First-principles data

formula  symmetry  case  measured  functional  remark  result
Rb2Cu2TiS4  P42/mcm  on the r2SCAN structure  optical gap 2.19 eV (at an unstated temperature, from optical measurements)  CAM-B3LYP  -  calculated bandgap 5.36 eV
kyawthuite (BiSbO4)  C2/c  -  b = 4.878 Å (single crystal, single-crystal XRD, on the paper's own axes)  r2SCAN+D4  -  unit-cell edge length a 12.020 Å; lattice parameter b 4.905 Å; unit-cell edge length c 5.472 Å; β 105.49 deg
TiS3  P21/m  -  highest zone-centre phonon 556 cm⁻¹ (monoclinic, 300 K, Raman spectroscopy)  BLYP  it relaxed far from the starting structure; without LO-TO splitting  highest-frequency Γ mode without LO–TO splitting 530 cm^-1
beta-K3AlF6  I4/m  -  -  MS2  -  unit-cell edge length a 13.307 Å; unit-cell edge length c 8.591 Å
L21-Ni<sub>2</sub>TiAl  -  -  -  r2SCAN-L  -  magnetic moment 0.00 μ_B/atom
chalcopyrite CdGeP2  I-42d  on the r2SCAN+D4 structure  electronic permittivity 9.85 (chalcopyrite)  DFT-r2SCAN  -  optical permittivity ε<sub>opt</sub> 10.7
Ca5(BO3)3F  Cm  on the r2SCAN structure  -  QSGW with the vertex  -  calculated bandgap 8.62 eV
monoclinic Na<sub>7</sub>Co<sub>2</sub>O<sub>6</sub>  #15  -  -  r2SCANh  -  formation energy per atom -1.46 eV/atom
H-form P<sub>4</sub>O<sub>10</sub>  -  -  P4O10 (amorphous): optical gap 8.6 eV (UV absorption edge)  r2SCAN+rVV10  -  calculated bandgap 6.46 eV
monoclinic LiAlSi<sub>2</sub>O<sub>6</sub>  #15  -  volume 9.74 Å³/atom (diffraction)  r2SCAN+D4  -  atomic volume 9.7 Å^3/atom
FeSO4  Pnma  -  volume 11.81 Å³/atom (293 K, diffraction)  BLYP  -  atomic volume 12.8 Å^3/atom
monoclinic K<sub>2</sub>CuGa<sub>3</sub>Se<sub>6</sub>  #15  -  -  DFT-r2SCAN  -  atomization energy per atom 3.40 eV/atom
Na  Im-3m  -  C44 4.2 GPa (300 K)  vdW-DF3-opt2  -  stiffness matrix element C33 9.0 GPa; stiffness matrix element C44 6.2 GPa; stiffness matrix element C66 6.2 GPa
tetragonal Na<sub>2</sub>Ti<sub>2</sub>As<sub>2</sub>O  #139  -  -  RPBE  in its own antiferromagnetic order  magnetic moment 0.00 μ_B/atom
CuAlTe2  I-42d  -  band gap 2.06 eV  HSEsol  -  calculated minimum direct band gap 2.24 eV
FeAl  Pm-3m  -  Young's modulus 260 GPa  DFT-PBE  -  G<sub>iso</sub> 97.1 GPa; polycrystalline Young's modulus E 246 GPa; polycrystalline Poisson's ratio ν 0.268; stiffness matrix element C11 252 GPa; stiffness matrix element C12 139 GPa; stiffness matrix element C13 139 GPa